Computed values

crystal & symmetry & measured & functional & remark & formation enthalpy [eV atom⁻¹] \\
\hline
Sn4Pd & Ccce & formation enthalpy = -135 kJ/mol & MACE-MPA-0 (machine-learned potential) & - & -0.24 \\
Mg2Cu3As & R-3m & - & r2SCAN+D3(BJ)-ATM & - & -0.18 \\
TaWN2 & P3m1 & - & hybrid DFT (HSE06) & - & -0.31 \\
Rh2ZrHf3 & P4/mmm & - & rev-vdW-DF2 & - & -0.60 \\
Zn2HgMgTe4 & I-42m & - & AM05 & - & -0.36 \\
AuLuOS & Cmme & - & r2SCAN+D3(BJ) & - & -2.13 \\
Ca2SrN2 & P-3m1 & - & DFT (r2SCAN) & - & -0.83 \\
HgCaCl2 & R-3m & - & DFT (LDA) & doubtful: it relaxed to a cell whose proportions differ from the given one's by over 8% & -1.85 \\
Sn2GeSi & I2_12_12_1 & - & DFT (r2SCAN) & - & 0.09 \\
SnSrBaS4 & Ama2 & - & MACE-MPA-0 (machine-learned potential) & - & -1.42 \\
ZrAg2MgSe4 & I-42m & - & MACE-MPA-0 (machine-learned potential) & - & -0.74 \\
Hg3MgSeTe2S & Pm & - & DFT (LDA) & - & -0.38 \\
AuPt4Ba & P-6m2 & - & DFT (r2SCAN) & - & -0.56 \\
RuMnNb2 & Fm-3m & - & RPA@PBEsol & doubtful: it includes the strain energy of another functional's geometry & -0.17 \\
Al2GaIn3Sb6 & Pmm2 & - & SevenNet-0 (machine-learned potential) & - & -0.14 \\
Pd2Sc & Fddd & - & BEEF-vdW & - & -0.83 \\
V4NbTa & F-43m & - & MACE-MPA-0 (machine-learned potential) & - & -0.09 \\
Ru6ZrP4 & P-6m2 & - & LAK & - & -0.77 \\
AlFe4VSi2 & R-3m & - & DFT (PBEsol) & - & -0.63 \\
Ni3SrSi2 & P6/mmm & - & optB88-vdW & - & -0.48 \\
ZnHg3S3Se & R3m & - & DFT (PBEsol) & - & -0.30 \\
GaAlK2Se4 & I-4 & - & PET-OMAD-S (machine-learned potential) & - & -0.98 \\
KNaSb2O4 & C2 & - & DFT (PBEsol) & - & -1.52 \\
PbCdN2 & I-42d & - & DFT (r2SCAN) & - & 0.57 \\